{"formula": "HfTi2NiSi4", "sg": "Pm, #6", "case": "+1.5% biaxial strain in the (100) plane", "xc": "PET-OMat-S (machine-learned potential)", "volume [Å³ per atom]": 16}
{"formula": "Zn2BVO6", "sg": "R3, #146", "xc": "PET-OMat-S (machine-learned potential)", "volume [Å³ per atom]": 10}
{"formula": "Pb2ZrTiO6", "sg": "Amm2", "case": "+1.5% biaxial strain in the (001) plane", "xc": "SevenNet-0 (machine-learned potential)", "volume [Å³ per atom]": 14}
{"formula": "In2GeHfO7", "sg": "Cm, #8", "case": "+3% biaxial strain in the (001) plane", "xc": "DFT (PBEsol)", "volume [Å³ per atom]": 14}
{"formula": "CrCo2Al", "sg": "Fm-3m, #225", "xc": "PET-OMat-S (machine-learned potential)", "volume [Å³ per atom]": 12}
{"formula": "MnP-type palladium monogermanide", "xc": "MACE-MPA-0 (machine-learned potential)", "volume [Å³ per atom]": 16, "measured": "volume 15.75 Å³/atom (diffraction)"}
{"formula": "fcc Ir", "sg": "Fm-3m", "case": "at 20 GPa", "xc": "DFT (PBE)", "volume [Å³ per atom]": 14, "measured": "Ir (Fm-3m) at ambient pressure: volume 14.15 Å³/atom (diffraction)"}
{"formula": "rock-salt chromium monocarbide", "xc": "SevenNet-l3i5 (machine-learned potential)", "volume [Å³ per atom]": 9}